Benchmark for 2H-SnS2 (P-3m1)

Electron mobility at 300 K: lab: 50 cm²/(V s) (single crystal) | calculated: PBEsol on HSE06 bands with spin–orbit coupling 74.48 cm²/(V s)
Electronic dielectric constant: lab: 5.7 (along c) | calculated: r²SCAN+rVV10 with independent particles and G0W0's gap, on the r²SCAN+rVV10 structure 6.75; DFT-PBE 5.85; PBE+D3 8.12; r²SCAN+rVV10 6.74; r²SCAN+D3 6.72; HSE06+D3 6.79; revPBE+D3 8.63; PBE0 5.18; DFT-PBEsol 7.45; PBE+D3(BJ) 8.063; r²SCAN0 5.47; DFT (LDA) 8.829; DFT-r2SCAN 6.72; DFT-HSE06 5.27
Lattice constant a: lab: 3.649 Å (CdI2 type, single crystal, X-ray diffraction) | calculated: HSEsol 3.634 Å; DFT-PBE 3.702 Å; PBE+D3 3.669 Å; SCAN 3.67 Å; PBE+D3(BJ) 3.668 Å; rev-vdW-DF2 3.688 Å; DFT (LDA) 3.632 Å; LAK 3.719 Å; r²SCAN+D3(BJ) 3.658 Å; DFT-HSE06 3.66 Å; DFT-PBEsol 3.651 Å; DFT-r2SCAN 3.675 Å; PBE0 3.663 Å; vdW-DF-cx 3.663 Å
C33: lab: 39 GPa (2H (also labelled 1T), trigonal berndtite, single crystal, 295 K, rho*v_L^2 from time-domain Brillouin scattering velocity) | calculated: DFT-PBEsol 11.2 GPa; OFR2 17.2 GPa; HSE06+D3 39.9 GPa; rVV10 33.3 GPa; DFT-r2SCAN 12.5 GPa; r²SCAN+rVV10 28.3 GPa; PBE0 2.7 GPa; DFT (LDA) 34.53 GPa; revPBE+D3 42.4 GPa; r²SCAN+D3 28.8 GPa; optB88-vdW 32.99 GPa; PET-MAD-S 1.6+D3(BJ) (machine-learned potential) 36.39 GPa; HSEsol 9.5 GPa; r²SCANh 12.1 GPa
Direct gap: lab: 2.88 eV (smallest direct gap, CdI2 type (C6), direct transition, optical absorption) | calculated: PBEsol-1/2, on the r²SCAN+rVV10 structure 2.75 eV; TASK, on the r²SCAN+rVV10 structure 2.67 eV; mTASK 2.90 eV; MS2 2.19 eV; mBJ, on the r²SCAN+rVV10 structure 2.58 eV; GW (G0W0@PBE) 2.50 eV; PBE0 3.40 eV; DFT (LDA) 1.47 eV; r²SCAN+D3 2.23 eV; GW (G0W0@LDA) 2.57 eV; B3LYP 2.91 eV; an optimally tuned hybrid with spin-orbit coupling, on the r²SCAN+rVV10 structure 2.94 eV; DFT-PBE 1.70 eV; GW (G0W0@PBEsol) 2.44 eV
Lattice constant c: lab: 5.87 Å (trigonal); 5.899 Å (CdI2 type (C6)); 5.902 Å (CdI2 type, single crystal, X-ray diffraction) | calculated: DFT-r2SCAN 6.275 Å; DFT-PBE 6.976 Å; optB88-vdW 5.908 Å; HSEsol 6.216 Å; OFR2 6.103 Å; PBE0 6.807 Å; DFT (LDA) 5.699 Å; DFT-HSE06 6.786 Å; r²SCANh 6.276 Å; PBE+D3(BJ) 5.797 Å; r²SCAN0 6.299 Å; vdW-DF3-opt2 5.83 Å; vdW-DF-cx 5.873 Å; DFT-PBEsol 6.071 Å